Simulation summary

pyroxene-type GaBiO3 was studied in Boltzmann equation in the hybrid HSE06, where its share of the lattice thermal conductivity that is tunnelling between modes at 300 K by the Boltzmann equation in HSE06 equals 15.90 %, its ratio of the best direction's lattice thermal conductivity to the worst's at 300 K by the Boltzmann equation in HSE06 equals 2.60, its lattice thermal conductivity in its worst direction at 300 K by the Boltzmann equation in HSE06 equals 1.66 W/(m K), its mean width of the phonons, as a share of their frequency, at 300 K by the Boltzmann equation in HSE06 equals 2.72 % and its mean lattice thermal conductivity in HSE06 at 300 K equals 2.92 W/(m K).
Within Boltzmann equation in the hybrid HSE06+D3, Pt2Te2Se (space group R-3m) (remark: relaxed again to a c axis 12% shorter than its try's) is found to have a share of the lattice thermal conductivity that is tunnelling between modes at 300 K by the Boltzmann equation in HSE06 of 1.84 % and a mean width of the phonons, as a share of their frequency, at 300 K by the Boltzmann equation in HSE06 of 0.46 %.
tetragonal VPbO3 was studied in Boltzmann equation in the hybrid HSE06, where its share of the lattice thermal conductivity that is tunnelling between modes at 300 K by the Boltzmann equation in HSE06 equals 1.58 % and its mean width of the phonons, as a share of their frequency, at 300 K by the Boltzmann equation in HSE06 equals 1.91 %.
Within Boltzmann equation in the hybrid HSE06, YScO3 (space group Pnma) is found to have a share of the lattice thermal conductivity that is tunnelling between modes at 300 K by the Boltzmann equation in HSE06 of 19.00 %, a ratio of the lattice thermal conductivity in HSE06 at 300 K in the best direction to that in the worst of 1.17, a lattice thermal conductivity in HSE06 at 300 K in the worst direction of 3.04 W/(m K), a mean width of the phonons, as a share of their frequency, in HSE06 at 300 K of 3.8 % and a mean lattice thermal conductivity at 300 K by the Boltzmann equation in HSE06 of 3.26 W/(m K). Experiment gives YScO3 (cubic sesquioxide, Ia-3) a thermal conductivity of 4.1 W/(m K) (single crystal, undoped).
Within Boltzmann equation in the hybrid HSE06, α-PbO2-type germanium oxide is found to have a share of the lattice thermal conductivity that is tunnelling between modes at 300 K by the Boltzmann equation in HSE06 of 1.00 %, a ratio of the best direction's lattice thermal conductivity to the worst's at 300 K by the Boltzmann equation in HSE06 of 1.24, a lattice thermal conductivity in its worst direction at 300 K by the Boltzmann equation in HSE06 of 24.71 W/(m K), a mean width of the phonons, as a share of their frequency, at 300 K by the Boltzmann equation in HSE06 of 0.90 % and a mean lattice thermal conductivity in HSE06 at 300 K of 28.2 W/(m K). Measurements on GeO2 (P42/mnm) find a thermal conductivity of 52.9 W/(m K) (film, 1100 nm, along c, 300 K, time-domain thermoreflectance).
Within Boltzmann equation in the hybrid HSE06, rock-salt CaO (space group Fm-3m) is found to have a share of the lattice thermal conductivity that is tunnelling between modes at 300 K by the Boltzmann equation in HSE06 of 0.61 %, a ratio of the best direction's lattice thermal conductivity to the worst's at 300 K by the Boltzmann equation in HSE06 of 1.00, a lattice thermal conductivity in its worst direction at 300 K by the Boltzmann equation in HSE06 of 25.48 W/(m K), a mean width of the phonons, as a share of their frequency, in HSE06 at 300 K of 1.6 % and a mean lattice thermal conductivity in HSE06 at 300 K of 25.48 W/(m K). Measurements on it find a thermal conductivity of 14 W/(m K) (ceramic, pore-free).
Within Boltzmann equation in the hybrid HSE06, CuPt-ordered GaAlAs2 (space group R3m) is found to have a share of the lattice thermal conductivity that is tunnelling between modes at 300 K by the Boltzmann equation in HSE06 of 0.18 %, a ratio of the best direction's lattice thermal conductivity to the worst's at 300 K by the Boltzmann equation in HSE06 of 1.18, a lattice thermal conductivity in its worst direction at 300 K by the Boltzmann equation in HSE06 of 39.24 W/(m K), a mean width of the phonons, as a share of their frequency, at 300 K by the Boltzmann equation in HSE06 of 0.32 % and a mean lattice thermal conductivity in HSE06 at 300 K of 44.0 W/(m K). In experiments on Al0.5Ga0.5As (alloy, F-43m), the thermal conductivity is 11 W/(m K) (alloy).
Within Boltzmann equation in the hybrid HSE06, Al4GeO8 (space group C2/m) is found to have a share of the lattice thermal conductivity that is tunnelling between modes at 300 K by the Boltzmann equation in HSE06 of 1.85 %, a ratio of the best direction's lattice thermal conductivity to the worst's at 300 K by the Boltzmann equation in HSE06 of 2.55, a lattice thermal conductivity in its worst direction at 300 K by the Boltzmann equation in HSE06 of 15.95 W/(m K), a mean width of the phonons, as a share of their frequency, at 300 K by the Boltzmann equation in HSE06 of 0.85 % and a mean lattice thermal conductivity in HSE06 at 300 K of 26.5 W/(m K).
Within Boltzmann equation in the hybrid HSE06, Ca2FeAlPO3 (space group P4/nmm) is found to have a share of the lattice thermal conductivity that is tunnelling between modes at 300 K by the Boltzmann equation in HSE06 of 6.90 % and a mean width of the phonons, as a share of their frequency, at 300 K by the Boltzmann equation in HSE06 of 2.51 %.
zircon-type ScAsO4 (space group I41/amd) was studied in Boltzmann equation in the hybrid HSE06, where its share of the lattice thermal conductivity that is tunnelling between modes at 300 K by the Boltzmann equation in HSE06 equals 5.75 %, its ratio of the best direction's lattice thermal conductivity to the worst's at 300 K by the Boltzmann equation in HSE06 equals 1.21, its lattice thermal conductivity in HSE06 at 300 K in the worst direction equals 8.19 W/(m K), its mean width of the phonons, as a share of their frequency, at 300 K by the Boltzmann equation in HSE06 equals 1.77 % and its mean lattice thermal conductivity at 300 K by the Boltzmann equation in HSE06 equals 8.77 W/(m K).
Within Boltzmann equation in the hybrid HSE06, Sc4Hf3O12 (space group P-1) is found to have a share of the lattice thermal conductivity that is tunnelling between modes at 300 K by the Boltzmann equation in HSE06 of 25.93 %, a ratio of the lattice thermal conductivity in HSE06 at 300 K in the best direction to that in the worst of 1.33, a lattice thermal conductivity in HSE06 at 300 K in the worst direction of 2.60 W/(m K), a mean width of the phonons, as a share of their frequency, in HSE06 at 300 K of 3.4 % and a mean lattice thermal conductivity at 300 K by the Boltzmann equation in HSE06 of 2.97 W/(m K).
MoHfN2 (space group Pnma) was studied in Boltzmann equation in the hybrid HSE06, where its share of the lattice thermal conductivity that is tunnelling between modes at 300 K by the Boltzmann equation in HSE06 equals 0.90 % and its mean width of the phonons, as a share of their frequency, at 300 K by the Boltzmann equation in HSE06 equals 0.81 %.